Calculated properties

Ni7Sn4 (space group P-6m2) by optB88-vdW => density of states within about 0.4 eV of the Fermi level 0.579 states/eV per atom
SbBiSeTe2, sheet, bilayer, 180° twist, Te on top of Te by PBEsol+D3 (remark: doubtful) => electron affinity 4.43 eV
Ni2PtRuSi2Ge2 (space group P1, No. 1), superlattice with 2/2 periodicity by MACE-MPA-0 (machine-learned potential) => shear modulus (Hill average) 58.15 GPa, Young's modulus (Hill average) 154.8 GPa, Poisson's ratio (Hill average) 0.331, longitudinal speed of sound in a polycrystal 5.067 km/s, transverse speed of sound in a polycrystal 2.547 km/s, elastic Debye temperature 350.8 K
ZrHf3Si2N2 (space group Pm, No. 6) by DFT-PBE => density of states within about 0.4 eV of the Fermi level 0.382 states/eV per atom
zinc-blende GaSb (space group F-43m, No. 216) by PET-OMAD-S (machine-learned potential) => shear modulus (Hill average) 26.07 GPa, Young's modulus (Hill average) 66.22 GPa, elastic constant C11 70.71 GPa, elastic constant C12 36.60 GPa, elastic constant C44 34.65 GPa, Poisson's ratio (Hill average) 0.270; vs measured: shear modulus 35.4 GPa (zincblende, isotropic polycrystal average), Young's modulus 76 GPa (sphalerite), C11 88.34 GPa (single crystal, 300 K), C12 40.26 GPa (zincblende, 298 K), C44 43.2 GPa (ZnS type, single crystal, adiabatic), Poisson's ratio 0.3 (sphalerite)
A15 SnTa3 by DFT (LDA) => volume 17.9 Å³/atom; vs measured: volume 18.36 Å³/atom (diffraction)
AsSI (space group Pnma, No. 62) by PBE+D3(BJ) => volume 26.4 Å³/atom
CdZnHf (space group Pma2, No. 28), superlattice with 2/2 periodicity by PET-OMat-S (machine-learned potential) => volume 18.9 Å³/atom
Zn2HgCdS2Se2 (space group P3m1, No. 156), superlattice with 2/2 periodicity by DFT-r2SCAN => energy of formation -0.68 eV/atom
GeSSe (space group P3m1) by r²SCAN+D3(BJ) => elastic constant C44 9.60 GPa, highest zone-centre vibration of the computed cell 364.8 cm⁻¹, Poisson's ratio (Hill average) 0.241
Ag3Al3Li2 (space group Pmmm, No. 47), superlattice with 1/1 periodicity by DFT (LDA) => density of states within about 0.4 eV of the Fermi level 0.235 states/eV per atom
α-Zr (space group P63/mmc, No. 194) by MACE-MPA-0 (machine-learned potential) => volume 23.5 Å³/atom; vs measured: volume 23.28 Å³/atom (diffraction)
FeCo2Si (space group Fm-3m, No. 225) by DFT-PBE (remark: doubtful) => density of states within about 0.4 eV of the Fermi level 0.724 states/eV per atom, spin polarisation near the Fermi level -46.23 %
Sn2Pb2SeSTe2 (space group Pm, No. 6), superlattice with 1/1 periodicity by MACE-MPA-0 (machine-learned potential) => volume 31.3 Å³/atom
Mo2Ti2CN3 (space group P3m1, No. 156) by DFT (LDA) => computed band gap 0.00 eV
CuIr (space group P4/nmm), 2 + 2 superlattice by DFT-PBE => elastic Debye temperature 355.0 K